Computed values

crystal  space group  case  experiment  method  mean atomic volume [Å^3/atom]
GaAlN2  #166  under an applied pressure of 3 GPa  -  PET-OMat-S (machine-learned potential)  9
Ni3Cu3Sn2  #25  +1% biaxial strain parallel to (100)  -  PET-OMat-S (machine-learned potential)  14
CoPt2NiSi2  #160  -  -  DFT (PBEsol)  13
14H-SiC  #156  -  volume 10.35 Å³/atom (diffraction)  MEAM (force field)  10
wurtzite HgS  -  -  HgS (F-43m): volume 25.05 Å³/atom (diffraction)  DFT (PBE)  27
Fe2CoPd  #160  -  -  DFT (PBE)  13
CdIn2GeO6  #187  under an applied pressure of 5 GPa  -  DFT (PBE)  13
Cu4OS  #215  -  -  PBE+D3(BJ)  16